crystal & space group & system & method & atomic volume [Å^3/atom] & measured \\
\hline
NbON & P4/nmm, no. 129 & - & r²SCAN+rVV10 & 12 & NbON (P21/c): volume = 10.65 Å³/atom (diffraction) \\
KLi3Br4 & P63mc & - & r2SCAN meta-GGA & 30 & - \\
NaNbV$_2$O$_6$ & C2/m, no. 12 & - & r²SCAN+U & 12 & - \\
CoHfN & P4/nmm, no. 129 & - & r2SCAN meta-GGA & 12 & - \\
Ba3PdPt5 & P-3m1 & - & r2SCAN meta-GGA & 21 & - \\
Ba2TaIrSe6 & P-3m1 & - & GGA-PBEsol & 25 & - \\
Cs$_2$LiAs$_7$ & P2$_1$, no. 4 & - & r²SCAN+rVV10 & 31 & - \\
Bi$_4$NiCoO$_8$ & P4/n, no. 85 & - & r2SCAN meta-GGA & 15 & - \\
Ag2AlBS4 & I-4 & - & r2SCAN meta-GGA & 19 & - \\
Er$_2$NiSb$_2$ & R3m, no. 160 & - & r2SCAN meta-GGA & 24 & - \\
Sr5Fe6O18 & R3m & - & r2SCAN meta-GGA & 12 & - \\
CsAu3S2 & P63/mmc & - & HSEsol & 36 & CsAu3S2 (P-3m1): volume = 28.11 Å³/atom (diffraction) \\
Ti$_2$SbTe$_2$ & P$\bar{3}$m1, no. 164 & - & r²SCAN+rVV10 & 26 & - \\
Na$_4$(CO$_3$)F$_2$ & C2, no. 5 & - & r2SCAN meta-GGA & 12 & - \\
BiMn7O12 & Im-3 & - & r2SCAN meta-GGA & 10 & - \\
EuGe & P2$_1$/c, no. 14 & - & GGA-PBE & 26 & - \\
Sc$_4$Ir$_7$Si$_6$ & Im$\bar{3}$m, no. 229 & - & r2SCAN meta-GGA & 15 & - \\
GeAsTe & P$\bar{3}$m1, no. 164 & - & r²SCAN+D4 & 26 & - \\
La$_2$SiCl$_2$ & P$\bar{3}$m1, no. 164 & - & r2SCAN meta-GGA & 31 & - \\
NiMnCr$_2$O$_6$ & R3, no. 146 & - & r2SCAN meta-GGA & 9 & - \\
Ag$_2$BiSbSe$_4$ & Imma, no. 74 & - & r²SCAN+rVV10 & 24 & - \\
monoclinic MoO2 & P21/c & no spin & r²SCAN+U & 11 & MoO2 (P21/c): volume = 10.96 Å³/atom (diffraction) \\
vacancy-ordered double perovskite Rb$_2$SnI$_6$ & P4/mnc, no. 128 & - & r²SCAN+rVV10 & 42 & Rb2SnI6 (Fm-3m): volume = 43.36 Å³/atom (diffraction) \\
CoHfCl6 & P-31c & - & r²SCAN+U+rVV10 & 24 & - \\